crystal  space group  case  experiment  theory  remark  result
CoPtNiAl3  P4mm  on the lattice of IrPtNiAl3  -  LDA  -  density of states within about 0.2 eV of the Fermi energy 0.545 states/eV per atom; spin polarization P close to the Fermi level 5.16 %; maximum spin magnetic moment on a single atom 0.236 μB
rock-salt ZrN  Fm-3m, No. 225  -3% biaxial strain in the (001) plane  ZrN (Fm-3m): plasma energy 7.35 eV (film, 295 K, Drude-Lorentz fit to published optical spectra), plasma energy 8.08 eV (film, Drude-Lorentz fit to a published dielectric function), plasma energy 7.66 eV (film, 295 K, Drude-Lorentz fit to published optical spectra)  GGA-PBEsol  -  density of states within about 0.2 eV of the Fermi energy 0.310 states/eV per atom; average electron speed at the Fermi level 10.53 10⁵ m/s; intraband plasma frequency ω_p (isotropic average) 9.264 eV; in-plane Drude plasma frequency 9.414 eV; c-axis unscreened plasma energy 8.957 eV; product of resistivity and electron mean free path, averaged over directions 6.360 10⁻¹⁶ Ω m²
AsAlNP  Pmm2  -  -  r²SCAN  -  density of states within about 0.2 eV of the Fermi energy 0.191 states/eV per atom; average electron speed at the Fermi level 6.317 10⁵ m/s; intraband plasma frequency ω_p (isotropic average) 3.882 eV; product of resistivity and electron mean free path, averaged over directions 22.91 10⁻¹⁶ Ω m²
Cr3Si-type AlMo3  -  at 6 GPa  -  LDA  -  density of states within about 0.2 eV of the Fermi energy 0.378 states/eV per atom
α-Ca  -  at 6 GPa  -  WC  doubtful: the average over energy may be far from the value at the Fermi level itself, and can even change the other way  density of states within about 0.2 eV of the Fermi energy 0.922 states/eV per atom
VTaN2  Pmm2, No. 25  -  -  GGA-PBE  -  density of states within about 0.2 eV of the Fermi energy 0.093 states/eV per atom
L11 PtCu  R-3m  +3% biaxial strain in the (0001) plane  -  GGA-PBEsol  doubtful  density of states within about 0.2 eV of the Fermi energy 0.505 states/eV per atom
CuAl2-type In2Cu  -  -  -  LDA  -  density of states within about 0.2 eV of the Fermi energy 0.350 states/eV per atom
B1 ZrC  -  +2.25% biaxial strain in the (001) plane, other dimensions held  -  rev-vdW-DF2  -  density of states within about 0.2 eV of the Fermi energy 0.155 states/eV per atom; average electron speed at the Fermi level 5.525 10⁵ m/s; E_strained − E_unstrained 22.45 meV/atom; mean in-plane stress σ_∥ (positive = tensile) 11.69 GPa
B2 GaCo  -  -  -  r²SCAN  -  density of states within about 0.2 eV of the Fermi energy 0.523 states/eV per atom; average electron speed at the Fermi level 2.629 10⁵ m/s; intraband plasma frequency ω_p (isotropic average) 4.072 eV; product of resistivity and electron mean free path, averaged over directions 15.78 10⁻¹⁶ Ω m²
CsCl-type TlCa  Pm-3m, No. 221  -  -  GGA-PBE  -  density of states within about 0.2 eV of the Fermi energy 0.500 states/eV per atom; average electron speed at the Fermi level 9.380 10⁵ m/s; G_H 18.17 GPa; isotropic Young's modulus in the Voigt–Reuss–Hill (VRH) scheme 45.57 GPa; elastic stiffness coefficient c11 45.62 GPa; elastic stiffness coefficient c12 23.52 GPa
Pd2CaAs2  I4/mmm, No. 139  -  -  GGA-PBEsol  -  density of states within about 0.2 eV of the Fermi energy 0.364 states/eV per atom; G_H 30.64 GPa; isotropic Young's modulus in the Voigt–Reuss–Hill (VRH) scheme 83.46 GPa; elastic stiffness coefficient c11 149.7 GPa; elastic stiffness coefficient c12 56.33 GPa; elastic stiffness coefficient c13 86.21 GPa
Li  Im-3m, No. 229  -  plasma energy 6.4 eV (Drude fit to optical data)  GGA-PBEsol  -  density of states within about 0.2 eV of the Fermi energy 0.480 states/eV per atom; average electron speed at the Fermi level 8.370 10⁵ m/s; intraband plasma frequency ω_p (isotropic average) 6.721 eV; product of resistivity and electron mean free path, averaged over directions 9.411 10⁻¹⁶ Ω m²
Cu2Sn  I4/mmm, No. 139  -  -  PW91  -  density of states within about 0.2 eV of the Fermi energy 0.258 states/eV per atom; average electron speed at the Fermi level 11.26 10⁵ m/s
ScB2  P6/mmm  on the lattice of YB2  -  LDA (VWN)  -  density of states within about 0.2 eV of the Fermi energy 0.376 states/eV per atom; average electron speed at the Fermi level 5.418 10⁵ m/s
HfZr2C  P63/mmc, No. 194  -  -  RPBE  -  density of states within about 0.2 eV of the Fermi energy 0.518 states/eV per atom